DFT results

1. α-SnSe in Pnma, sheet, 3 layers: LDA IP 4.56 eV; vs measured: SnSe (orthorhombic (GeS-type, Pnma)): ionisation energy 4.92 eV ((100) face, XPS secondary cut-off)